DFT-PBEsol predicts that intermetallic RuCoAl [No. 63] has a volume of 12.5 Å³ per atom. DFT (r2SCAN) gives intermetallic LaNiGa [No. 187] a volume of 21.3 Å³ per atom. Measurements on LaNiGa (P21/c) find a volume of 20.64 Å³/atom (diffraction). hybrid DFT (HSE06) predicts that AlGa3AsSb3 [No. 25] has a volume of 27.4 Å³ per atom. DFT-PBEsol predicts that TeO2 [No. 43] ((001) in-plane biaxial strain of +1%) has a volume of 15.7 Å³ per atom. When unstrained TeO2 (P41212) is measured, the volume is 14.70 Å³/atom (diffraction). DFT-PBEsol gives Mo2Ru [P-3m1] a volume of 14.8 Å³ per atom. PET-OMAD-S (machine-learned potential) gives intermetallic AlCu [No. 8] a volume of 13.1 Å³ per atom. In experiments on AlCu (C2/m), the volume is 14.03 Å³/atom (diffraction). DFT (r2SCAN) predicts that ordered chalcopyrite ZnSnP2 (at 2 GPa) has a volume of 22.0 Å³ per atom. MACE-MPA-0+D3(BJ) (machine-learned potential) gives Ga2PAs [No. 156] a volume of 21.6 Å³ per atom. OFR2 gives BeAl2SiN4 [I-42m] a volume of 9.5 Å³ per atom. PET-OMat-S (machine-learned potential) gives MgCdSi2Sb4 [I-4] a volume of 31.1 Å³ per atom. PET-MAD-S 1.6 (machine-learned potential) predicts that Li5HF4 [No. 166] has a volume of 8.0 Å³ per atom. DFT (r2SCAN) predicts that NaNO2 [C2] (remark: doubtful: it relaxed to a cell whose proportions differ from the given one's by over 8%) has a volume of 13.0 Å³ per atom. Experiment gives NaNO2 (Imm2) a volume of 13.92 Å³/atom (diffraction).